DFT results

Q: What does WC give for WNb in Pm-3m (at a pressure of 4 GPa)?
A: The computed band gap is 0.00 eV.

Q: What does PBE give for TaNb2WC2 in P3m1 (ε_biax = -3% in the (0001) plane)?
A: The volume is 13.1 Å³ per atom.

Q: What does HSE06 give for a free-standing 2D crystal of Pt3SSe5?
A: The computed smallest direct gap is 2.145 eV.

Q: What does PET-OMat-S+D3(BJ) (machine-learned potential) give for PTaBr8 in P2/m?
A: The shear modulus (Hill average) is 10.10 GPa, the Young's modulus (Hill average) is 25.08 GPa and the Poisson's ratio (Hill average) is 0.241.

Q: What does HSE06 give for a free-standing 2D crystal of VCrCl6 (uniaxially strained in-plane by +0.5%, normal to a shortest lattice vector)?
A: The net magnetic moment is 0.62 μB per atom.

Task: estimate the PBE+U result for K2Cr6O13 in C2/m.
Answer: largest spin moment on one atom 2.550 μB

Q: What does LDA give for KTlH4N2 in Pm?
A: The mean distance from the Tl site to its 11 nearest neighbours is 2.853 Å.

Q: What does HSE06 give for Mg2GeSnO6 in Cc?
A: The computed smallest direct gap is 3.992 eV.

Task: estimate the PBEsol result for Cu2SnWO6 in R-3.
Answer: formation energy -1.42 eV per atom

Q: What does PBE give for Zn3S2Te in I-4m2 (ε_biax = -3% in the (001) plane)?
A: The lowest optical phonon at the zone centre (negative if imaginary) is 57.46 cm⁻¹.

Q: What does HSE06@PBE give for ordered CdS0.5Se0.5 in Pm (under uniaxial strain of -1.5% in the [100] direction)?
A: The computed band gap is 1.60 eV.

Q: What does PBE give for CoNiSi2 in Pmc2_1 (ε_biax = +1.5% in the (010) plane)?
A: The density of states within about 0.2 eV of the Fermi level is 0.356 states/eV per atom, the energy relative to the unstrained cell is 5.023 meV/atom and the mean in-plane stress, positive in tension is 4.444 GPa.

Q: What does PBE give for a free-standing 2D crystal of CoSb2Te4 (+0.75% in-plane biaxial strain)?
A: The spin polarisation near the Fermi level is 66.62 %, the largest spin moment on one atom is 0.931 μB, the energy relative to the unstrained cell is 0.852 meV/atom and the mean in-plane stress, positive in tension is 0.841 N/m.

Q: What does PBEsol give for Na2Mn2AsSb in P4mm (under uniaxial strain of +1.2% in the [110] direction)?
A: The mean transverse strain is -0.252 %.

Task: estimate the SevenNet-0 (machine-learned potential) result for MgZn2O3 in P3m1.
Answer: volume 12.4 Å³ per atom

Q: What does rigid-ion Morse (force field) give for geikielite (magnesium titanium trioxide) (remark: without LO-TO splitting)?
A: The highest zone-center phonon frequency is 797 cm⁻¹.
As measured, it has a highest zone-centre phonon of 714 cm⁻¹ (powder, 293 K, Raman spectroscopy).

Q: What does PBE give for Sc2GaAlO6 in R3?
A: The density is 4.462 g/cm³, the mean distance to the nearest neighbour is 1.952 Å, the lattice constant a is 5.163 Å, the lattice constant c is 13.67 Å and the mean distance from the Sc site to its 6 nearest neighbours is 2.131 Å.

Task: estimate the PBE result for ZrSn3S8 in R-3m (-0.8% uniaxial strain along [0001]) (remark: without LO-TO splitting).
Answer: highest zone-center phonon frequency 318 cm⁻¹

Q: What does MACE-MPA-0 (machine-learned potential) give for cristobalite-type BAsO4 in I-4?
A: The formation energy is -1.84 eV per atom.

Task: estimate the PBEsol result for RuNiGeSi in Pm.
Answer: density 8.145 g/cm³, mean distance to the nearest neighbour 2.366 Å, lattice constant a 5.577 Å, lattice constant b 3.041 Å, lattice constant c 6.263 Å and β of the conventional cell 90.43 °

Q: What does GLLB-SC give for titanium(IV) oxide-B?
A: The computed band gap is 5.01 eV.
In experiments on TiO2 (C2/m), the band gap is 3.0 eV (TiO2 (B), n-type).

Task: estimate the r2SCAN result for LiTi3O4 in Cmmm.
Answer: longest distance from O to its first shell of neighbours 2.152 Å

Task: estimate the PBEsol result for Ba2TiPbO6 in Amm2 (ε_biax = +1.2% in the (100) plane).
Answer: hole mass (harmonic mean over directions) 1.287 m_e, energy relative to the unstrained cell 1.799 meV/atom and mean in-plane stress, positive in tension 1.874 GPa

Q: What does MEAM (force field) give for Cu3Au-type MnNi3 (uniaxial ε_[111] = +2%, ε⊥ = 0)?
A: The energy relative to the unstrained cell is 4.011 meV/atom and the uniaxial stress, positive in tension is 5.553 GPa.

Task: estimate the PBE result for V2CO in R-3m (at a pressure of 6 GPa).
Answer: density of states at the Fermi level 0.499 states/eV per atom and mean Fermi velocity 4.358 10⁵ m/s

Task: estimate the PET-MAD-S 1.6 (machine-learned potential) result for Cd2HgSTe2 in P3m1.
Answer: formation energy -0.47 eV per atom

Task: estimate the PBEsol result for NaCrO2 in C2/m (-4.5% biaxial strain in the (001) plane, other dimensions held).
Answer: hole mass (harmonic mean over directions) 2.081 m_e, largest spin moment on one atom 2.564 μB, energy relative to the unstrained cell 48.18 meV/atom and mean in-plane stress, positive in tension -18.24 GPa

Task: estimate the MACE-MPA-0 (machine-learned potential) result for YFe3AlSi in P63/mmc.
Answer: volume 14.7 Å³ per atom

Q: What does MACE-MPA-0 (machine-learned potential) give for RuCo3Si4 in R3 (+2% biaxial strain in (0001), no Poisson relaxation)?
A: The energy relative to the unstrained cell is 13.56 meV/atom and the mean in-plane stress, positive in tension is 8.916 GPa.

Q: What does PBEsol give for YCuNi4 in Cmmm?
A: The density is 8.093 g/cm³, the mean distance to the nearest neighbour is 2.453 Å, the lattice constant a is 4.784 Å, the lattice constant b is 8.449 Å, the lattice constant c is 3.931 Å and the mean distance from the Cu site to its 8 nearest neighbours is 2.444 Å.

Q: What does PET-OMat-S (machine-learned potential) give for Ag2AuSn in P3m1?
A: The volume is 20.1 Å³ per atom.

Q: What does AM05 give for MgZnO2 in R3m (remark: doubtful)?
A: The hole mass (harmonic mean over directions) is 0.715 m_e.